{"compound": "ordered Hg0.2Zn0.8Te", "space_group": "I-4m2, #119", "system": "[100], [001] shear strain component = +3.6%", "method": "DD-r²SCANH", "calculated minimum direct band gap [eV]": 1.466}
{"compound": "ordered Ge0.5Si0.5C", "space_group": "R3m, #160", "system": "[1-100], [0001] shear strain component = +1.2%", "method": "WC", "calculated minimum direct band gap [eV]": 1.920}
{"compound": "Tl2SCl4IBr", "space_group": "I4mm, #107", "method": "LDA", "calculated minimum direct band gap [eV]": 1.136}
{"compound": "ordered AlP0.5Sb0.5", "space_group": "P-4m2, #115", "method": "GLLB-SC", "calculated minimum direct band gap [eV]": 1.364}
{"compound": "CaV2PdO8", "space_group": "P-3, #147", "method": "HISS", "calculated minimum direct band gap [eV]": 4.257}
{"compound": "NaLi2AgI4", "space_group": "I-42m", "system": "-4.5% uniaxial strain along [110]", "method": "PBEsol+D3(BJ)", "calculated minimum direct band gap [eV]": 2.912}
{"compound": "SrCuSeF", "space_group": "P4/nmm", "system": "+2% uniaxial strain along [110]", "method": "HISS", "calculated minimum direct band gap [eV]": 2.922, "total energy per atom referenced to zero strain [meV per atom]": 1.436, "σ_uniaxial (tensile > 0) [GPa]": 1.241, "experimental value": "SrCuSeF (P4/nmm): optical gap 2.8 eV (at an unstated temperature, by optical transmission, on a film)"}
{"compound": "ordered In1.5Al0.5Se3", "space_group": "R3, #146", "system": "+0.75% isotropic strain within the (0001) plane", "method": "HSE06", "calculated minimum direct band gap [eV]": 0.611}
{"compound": "Rb2Pt", "space_group": "Fm-3m, #225", "system": "lattice fixed to that of Cs2Pt", "method": "PBEsol", "calculated minimum direct band gap [eV]": 1.453}
{"compound": "Li2CO3", "space_group": "P63/mcm, #193", "method": "DD-PBE0", "calculated minimum direct band gap [eV]": 8.416, "experimental value": "Li2CO3 (C2/c): optical gap 7.5 eV (roughly, between 7.1 and 7.6 eV by the onset's assumed shape, at 295 K, by reflection electron energy loss spectroscopy)"}
{"compound": "Sr2RuH6", "space_group": "Fm-3m", "system": "+1% biaxial strain in the (001) plane", "method": "HSE06", "calculated minimum direct band gap [eV]": 3.680}
{"compound": "ordered Lu2Se2.5S0.5", "space_group": "Pm, #6", "method": "r2SCAN", "calculated minimum direct band gap [eV]": 1.893}
{"compound": "tungstenite (WS2)", "space_group": "P63/mmc, #194", "system": "[11-20], [0001] shear strain component = +3.38%", "method": "r²SCAN+D3(BJ)", "calculated minimum direct band gap [eV]": 1.898, "experimental value": "unstrained WS2 (P63/mmc): smallest direct gap 1.97 eV (spectroscopic ellipsometry)"}
{"compound": "InGa2SbAs2", "space_group": "Cm, #8", "method": "HSE06", "calculated minimum direct band gap [eV]": 0.584, "hole eff. mass (directional harmonic avg.) [m_0]": 0.085}
{"compound": "K2MgH3F", "space_group": "Immm, #71", "system": "under biaxial strain of +2% in the (001) plane, other dimensions fixed", "method": "LDA", "calculated minimum direct band gap [eV]": 3.686}
{"compound": "B3 BeTe", "system": "+1% isotropic strain within the (111) plane", "method": "TM", "calculated minimum direct band gap [eV]": 3.627, "experimental value": "unstrained BeTe (F-43m): smallest direct gap 4.2 eV"}
{"compound": "ordered Mg0.5Zn0.5S", "space_group": "P3m1, #156", "system": "at 8 gigapascals", "method": "B3LYP", "calculated minimum direct band gap [eV]": 4.397}
{"compound": "LuCuOS", "space_group": "P4/nmm, #129", "system": "at 5 gigapascals", "method": "r2SCAN", "calculated minimum direct band gap [eV]": 1.968}
{"compound": "Ba2ReH7", "space_group": "Cm", "method": "HISS+SOC", "calculated minimum direct band gap [eV]": 2.953}
{"compound": "HP3-SiS2", "system": "[110], [001] shear strain component = +3.38%", "method": "HSE06", "calculated minimum direct band gap [eV]": 4.326}
{"compound": "Cs2Li3At5", "space_group": "C2/m", "method": "HSE06", "calculated minimum direct band gap [eV]": 3.711}
{"compound": "K2NaInI4", "space_group": "P2/m, #10", "method": "HSE06", "calculated minimum direct band gap [eV]": 3.583}
{"compound": "wurtzite ZnS", "system": "uniaxial strain ε = -1.6% along [11-20]", "method": "optB88-vdW", "calculated minimum direct band gap [eV]": 2.111, "experimental value": "unstrained ZnS (2H, P63mc): band gap 3.91 eV (2 K, gap at Gamma)"}
{"compound": "Rb4TeSeS4", "space_group": "Cm, #8", "system": "lattice fixed to that of Cs4TeSeS4", "method": "SCAN+rVV10", "calculated minimum direct band gap [eV]": 1.372}
{"compound": "K4AuHCl2", "space_group": "P2/m, #10", "method": "LDA (VWN)", "calculated minimum direct band gap [eV]": 2.329}
{"compound": "Ta2O5", "space_group": "C2/m", "method": "B1WC", "remark": "doubtful: a label or description may not fit the structure that was computed", "calculated minimum direct band gap [eV]": 4.683, "experimental value": "Ta2O5 (Amm2): band gap 4.0 eV (powder, diffuse reflectance)"}
{"compound": "YLuPAsO8", "space_group": "I-4m2, #119", "system": "lattice fixed to that of YLuVAsO8", "method": "PBEsol", "calculated minimum direct band gap [eV]": 3.925}
{"compound": "CoAsS", "space_group": "Pmn21", "system": "+1.2% shear strain between [010] and [001]", "method": "HSE06", "calculated minimum direct band gap [eV]": 1.750}
{"compound": "RbPbIrH6", "space_group": "P3m1", "system": "on the lattice of CsPbIrH6", "method": "HSE06", "calculated minimum direct band gap [eV]": 3.054}
{"compound": "In3GaSe3S", "space_group": "R3m", "method": "r²SCAN+D3(BJ)", "calculated minimum direct band gap [eV]": 0.919}
{"compound": "SiO2", "space_group": "C2, #5", "system": "+1.5% strain along [100], no Poisson relaxation", "method": "HSE06", "calculated minimum direct band gap [eV]": 7.464, "experimental value": "unstrained SiO2 (P42/mnm): optical gap 8.75 eV (single crystal, 290 K, optical absorption threshold)"}
{"compound": "CaO2", "space_group": "C2/c, #15", "method": "SOGGA11-X", "calculated minimum direct band gap [eV]": 7.936}